Computed values

| Formula | Space group | System | Method | Remark | Result | experiment |
|---|---|---|---|---|---|---|
| SrCuO2 | Cmcm | - | PBEsol+DMFT | - | calculated energy band gap 1.47 eV | band gap 1.42 eV (single crystal, 300 K, polarized absorption) |
| Ti3Nb4N7 (titanium niobium nitride) | R-3m, no. 166 | P = 6 GPa | DFT-PBEsol | - | volume per atom 9.8 Å^3/atom | - |
| Al7As3Bi4 | R3m | - | DFT-HSE06 | - | calculated energy band gap 0.24 eV | - |
| Hf4C3O | R-3m, no. 166 | - | DFT-PBEsol | - | volume per atom 12.2 Å^3/atom | - |
| In2CdS4 (indium cadmium sulfide) | Fd-3m, no. 227 | - | revTPSS | - | m_h* (harmonic average over directions) 0.941 m0 | hole mass 0.3 m_e |
| FeSbO4 | C2, no. 5 | - | DFT-PBEsol | - | net spin moment 0.00 μ_B/atom | - |
| Fe7Pt3PdNi3 | P4mm | on the lattice of Fe7Co3PdNi3 | DFT-PBEsol | - | average nearest-neighbor distance 2.460 angstrom; mean bond length between the Pt site and its 12 nearest neighbours 2.572 angstrom | - |
| intermetallic MnIr4CuGa2 | P4/mmm, no. 123 | - | SCAN | not the ground state | net spin moment 0.47 μ_B/atom | - |
| Cs3RbOI2 | Immm, no. 71 | - | DFT-r2SCAN | - | ΔH_f -1.59 eV/atom | - |
| VSe (vanadium selenide) | P6_3/mmc, no. 194 | +2.4% [1-100] uniaxial strain, lateral dimensions fixed | DFT-PBEsol | not the ground state | N(E) within ~0.2 eV of E_F 0.904 states/eV per atom; ⟨v_F⟩ 2.207 10⁵ m/s; degree of spin polarisation around E_F 51.11 %; largest local spin magnetic moment μ_spin 1.810 μ_B; strain energy 2.973 meV/atom; uniaxial stress σ (positive in tension) 2.765 GPa | - |
| Fe2Rh3Pt2Ni | Amm2 | - | DFT-r2SCAN | doubtful: it includes the strain energy of another functional's geometry | ΔH_f -0.07 eV/atom | - |
| intermetallic Ti6CuGa2 | P-62m, no. 189 | - | MS1 | doubtful: it includes the strain energy of another functional's geometry | ΔH_f -0.31 eV/atom | - |
| GaAlP2 (gallium aluminum phosphide) | P3m1, no. 156 | - | DFT-PBEsol | doubtful | electron effective mass m* 0.31 m0 | - |
| PbHg3S4 (lead mercury sulfide) | P-43m, no. 215 | - | DFT-PBEsol | - | volume per atom 27.6 Å^3/atom | - |
| FeCo2Pt | P4/mmm | - | DFT-r2SCAN | doubtful: it includes the strain energy of another functional's geometry | ΔH_f -0.15 eV/atom | - |
| BaCaMnO4 (barium calcium manganese oxide) | I4mm, no. 107 | ε_[001] = +1.5%, uniaxial | PBEsol+U | - | largest local spin magnetic moment μ_spin 2.964 μ_B | - |
| Zr2CoGe (zirconium cobalt germanide) | P2_1/m, no. 11 | (010) biaxial strain, ε = +1% | DFT-PBEsol | - | volume per atom 17.4 Å^3/atom | - |
| C4H10Se | P1, no. 1 | (010) biaxial strain, ε = +1.5% | rVV10 | - | volume per atom 9.3 Å^3/atom | - |
| TiMo2Se2Te4 | P-6m2, no. 187 | - | PBEsol+DMFT | - | largest persistent d-electron local moment in the paramagnet 0.154 μ_B; largest instantaneous d-shell magnetic moment 1.784 μ_B; quasiparticle mass renormalization 1.122 | - |
| LuSc5SiSe3S2 | Cm, no. 8 | - | DFT-PBEsol | - | ΔH_f -1.66 eV/atom | - |
| intermetallic TaMo15 | Pm-3m, no. 221 | (001) biaxial strain, ε = +0.5% | EAM (force field) | - | volume per atom 15.8 Å^3/atom | - |
| NbPt3 | Pm-3m | +0.75% uniaxial strain along [001] | AM05 | - | calculated energy band gap 0.00 eV | - |
| NaSeO2F | P21/m | - | PBEsol0 | - | calculated energy band gap 5.77 eV | - |
| SnS (tin sulfide) | P2_1/m, no. 11 | biaxially strained by +3% in the (010) plane, cell otherwise fixed | DFT-PBEsol | - | strain energy 8.564 meV/atom; mean in-plane stress σ_∥ (positive = tensile) 1.998 GPa | - |
| Cd8SeS3Te4 | Pm | at 4 GPa | DFT-HSE06 | - | volume per atom 28.5 Å^3/atom | - |
| SbSnPS6 | R3, no. 146 | - | DFT-PBEsol | - | ΔH_f -0.16 eV/atom | - |
| C10H15N3O8 | P1, no. 1 | - | HSE06+D3 | - | calculated energy band gap 5.93 eV | - |
| C6H12N2PdS4 | P-1, no. 2 | P = 1.5 GPa | HSE06+D3 | - | distance from palladium to the furthest atom in its first coordination sphere 2.326 angstrom; volumetric strain -9.769 % | - |
| ZrW2HfC4 | C2/m | on the lattice of ZrW2TiC4 | DFT-r2SCAN | - | N(E) within ~0.2 eV of E_F 0.262 states/eV per atom | - |
| Bi3NbO7 | C2221 | +0.8% biaxial strain in the (010) plane | DFT-r2SCAN | - | volume per atom 15.0 Å^3/atom | - |
| intermetallic Nb11Mo | Immm, no. 71 | - | PET-MAD-S 1.6 (machine-learned potential) | - | lowest zone-center optical phonon frequency (negative if imaginary) 94.27 cm-1 | - |
| intermetallic CuCo | Pmma, no. 51 | - | TM | - | net spin moment 0.87 μ_B/atom | - |